Benchmark for uvarovite garnet Ca3Cr2Si3O12

Debye temperature. Calculations give 746 K with r²SCAN+U. In the lab it is 733 K (single crystal, from elastic constants, mean sound speed from measured single-crystal elastic constants).

C44. Calculations give 73.4 GPa with RPBE, 87.3 GPa with r²SCAN+D3, 86.8 GPa with HSE06 hybrid DFT, 88.9 GPa with r²SCANh, 86.1 GPa with r2SCAN meta-GGA, 86 GPa with r²SCAN+U, 87 GPa with PBE0, 76.8 GPa with DFT (PBE), 79.4 GPa with DFT (PBEsol), 83.8 GPa with DFT-LDA, 78.9 GPa with AM05, 85.5 GPa with B3LYP, 89.6 GPa with HSE06+D3 and 77.2 GPa with BEEF-vdW. Experiment gives 84 GPa (uvarovite, garnet, single crystal, 298 K).

Formation energy. Calculations give -2.972 eV/atom with PBE0, -3.151 eV/atom with r²SCAN+rVV10, -2.958 eV/atom with HSE06 hybrid DFT, -2.867 eV/atom with BLYP, -2.591 eV/atom with revPBE, -2.89 eV/atom with vdW-DF-cx, -2.925 eV/atom with MS2, -3.093 eV/atom with r2SCAN meta-GGA, -2.946 eV/atom with rVV10, -2.834 eV/atom with DFT (PBEsol), -2.748 eV/atom with DFT (PBE), -3.098 eV/atom with DFT-LDA, -2.805 eV/atom with BEEF-vdW and -2.931 eV/atom with rev-vdW-DF2. Experiment gives -6034.6 kJ/mol, or -3.1272 eV/atom (formation enthalpy, uvarovite, 298 K).

Mean speed of sound. Calculations give 5.54 km/s with r²SCAN+U. Experiment gives 5.44 km/s (measured elastic constants).

Lattice constant a. Calculations give 11.97 Å with DFT (PBEsol), 12.03 Å with rev-vdW-DF2, 12 Å with HSE06 hybrid DFT, 11.84 Å with DFT-LDA, 12 Å with PBE0, 11.99 Å with vdW-DF-cx, 12.11 Å with rVV10, 12.21 Å with BLYP, 12.11 Å with DFT (PBE), 11.98 Å with SCAN, 12.01 Å with r²SCAN+U, 11.91 Å with HSE06+D3, 11.95 Å with r²SCAN0 and 12 Å with r2SCAN meta-GGA. Measurements give 11.95 Å (uvarovite (garnet, S1_4)), 12.01 Å (uvarovite), 11.999 Å (garnet, 299 K, X-ray diffraction) and 11.996 Å (uvarovite, synthetic end member).

Density. Calculations give 3.84 g/cm³ with r²SCAN+U and 3.85 g/cm³ with r2SCAN meta-GGA. Measurements give 3.859 g/cm³ (uvarovite garnet, from unit cell).